DFT results

At the r2SCAN+rVV10 level, RbMo2SbO8 [P2/c] shows an orientation-averaged dn/dp of 43.11 10⁻³ per GPa, a maximum stress-optic constant C of 65.46 per TPa, a maximum acousto-optical figure of merit n⁶p²/(ρv³) for longitudinal sound waves of 188.2 10⁻¹⁵ s³/kg and a maximum n⁷p²/(ρv) for Brillouin scattering of 2342.3 10⁻⁹ m² s/kg. According to DFT-r2SCAN, Ba2Ca2Ni3C5 [C2/m] has an atomic volume of 18.0 Å³/atom. According to DFT-r2SCAN, Ni3Be2Si4 [P-3m1] has a current spin polarization P (majority minus minority) of 0.0 %. According to DFT-r2SCAN, Li2NiH5 [P4/mmm] has a magnetic moment of 0.00 Bohr magnetons per atom. According to DFT-r2SCAN, YB2C [Pmma] has a crystallographic density Dx of 4.54 g/cm3, a decomposition energy ΔEd (compound minus competing phases) of 75 meV/atom, an energy of cohesion of 6.57 eV atom⁻¹ and a Fermi-level density of states of 0.24 per eV per atom. At the DFT-PBE level, La4BC4N [Pm] shows a magnetic moment of 0.00 Bohr magnetons per atom. According to DFT-r2SCAN, CdTl2Sb [P4/nmm] has a crystallographic density Dx of 9.20 g/cm3 and a Fermi-level density of states of 0.428 per eV per atom. According to DFT-HSE06, phase III KNO3 has a computed bandgap of 5.19 eV. At the DFT-HSE06 level, Sr3SiO [Imma] shows a computed bandgap of 0.61 eV. Measurements on Sr3SiO (Pnma) find an optical gap of 0.84 eV (from a Tauc plot for a direct gap, at room temperature, by diffuse reflectance, on a pressed powder). At the r2SCAN+rVV10 level, Hg3Te2S [Imm2] shows a crystallographic density Dx of 7.82 g/cm3, a decomposition energy ΔEd (compound minus competing phases) of 29 meV/atom, an energy of cohesion of 1.88 eV atom⁻¹ and a Fermi-level density of states of 0.01 per eV per atom. At the r2SCAN, from the optical spectrum level, CaCdIn6 [Fm-3m] shows a ħω_p (Drude) of 7.55 eV. At the Boltzmann transport at a constant relaxation time (r2SCAN's bands fitted to HSE06's, with spin-orbit coupling) level, double perovskite Ba2CaMoO6 (temperature: 600, bands: hse06, doping: 21) shows a Seebeck coefficient at 600 K and a hole concentration of 10²¹ cm⁻³ in the constant relaxation time approximation of 230 μV K⁻¹, an inertial (conductivity) effective mass at 10²¹ holes/cm³ and 600 K of 2.59 m0, a hole complexity factor at 600 K and p = 10²¹ cm⁻³ of 3.7, a maximum p-type power factor at 600 K (τ = 10 fs) of 57.5 μW/(cm K²), a maximum p-type power factor along the best axis at 600 K (τ = 10 fs) of 57.5 μW/(cm K²) and a p-type power factor anisotropy at 600 K (best-axis peak over worst-axis value at the same doping) of 1.0. According to DFT-r2SCAN, LiYCu2As2 [P-3m1] (no spin) has a crystallographic density Dx of 6.30 g/cm3, an energy of cohesion of 4.02 eV atom⁻¹ and a Fermi-level density of states of 0.05 per eV per atom. At the DFT-PBE level, In4AsTe4I [Pmm2] shows a crystallographic density Dx of 5.15 g/cm3, a decomposition energy ΔEd (compound minus competing phases) of 48 meV/atom, an energy of cohesion of 2.62 eV atom⁻¹ and a Fermi-level density of states of 0.02 per eV per atom. According to DFT-HSE06, K2Se3 [Cmc21] has a computed bandgap of 1.52 eV. At the DFT-r2SCAN level, TlAlTiO4 [Imm2] shows an effective hole mass mh* along the direction of largest mass of 46.39 m0, an energy separation between the highest and second-highest valence bands at the VBM k-point of 0.37 eV, a smallest splitting between the lowest and next conduction bands near the conduction band minimum of 0.58 eV and a smallest energy separation to the next band among states near the valence band maximum of 0.05 eV.